DFT results

* tetragonal CrPO5 [P4/n, No. 85]: MACE-MPA-0 (machine-learned potential) (remark: doubtful: it relaxed to a cell whose proportions differ from the given one's by over 8%) average volume per atom 14.1 A^3/atom
* monoclinic Nb2O5 (niobia) [P2/m, No. 10], -2% uniaxial strain along [010]: r2SCAN meta-GGA average volume per atom 13.6 A^3/atom [observed: unstrained Nb2O5 (C2/c): volume = 11.91 Å³/atom (diffraction)]
* Hf2CN [R-3m], -0.5% biaxial strain in the (0001) plane: MACE-MPA-0 (machine-learned potential) average volume per atom 12.0 A^3/atom
* AuGa2 [Fm-3m]: r2SCAN meta-GGA average volume per atom 19.0 A^3/atom [observed: volume = 18.57 Å³/atom (diffraction)]
* monoclinic ordered In0.75Al0.25Sb [Pm, No. 6], -2% uniaxial strain along [100]: SevenNet-l3i5 (machine-learned potential) average volume per atom 34.6 A^3/atom
* pyrochlore bismuth pyrostannate [Fd-3m, No. 227]: LAK average volume per atom 13.9 A^3/atom
* tetragonal LaRhGe3 (lanthanum rhodium germanide) [I4mm, No. 107], -1.5% biaxial strain in the (110) plane: DFT (PBEsol) average volume per atom 19.1 A^3/atom
* trigonal Co5Ni3SiGe3 [P3m1, No. 156], at 12 GPa: PET-OMat-S (machine-learned potential) average volume per atom 10.9 A^3/atom